Simulation summary

orthorhombic ScVO₄ [#63], temperature: 300
functional: self-consistent phonons (a learned potential corrected by r2SCAN, on DFT's structure as the potential relaxed it when warm)
lowest static frequency in the superlattice at 300 K by SCPH in a potential corrected to r2SCAN: 65 cm⁻¹
static frequency of the softest mode that doubles the cell at 300 K by SCPH in a potential corrected to r2SCAN: 78 cm⁻¹
static frequency of the lowest optical mode at Γ at 300 K by SCPH in a potential corrected to r2SCAN: 139 cm⁻¹
anharmonicity σ, with zero-point motion, at 300 K by SCPH in a potential corrected to r2SCAN: 0.19
volume at 300 K by SCPH in a potential corrected to r2SCAN: 13.12 Å³ per atom
vibrational free energy at 300 K by SCPH in a potential corrected to r2SCAN: 51.7 meV per atom
experiment: ScVO4 (I41/amd): volume = 11.72 Å³/atom (diffraction)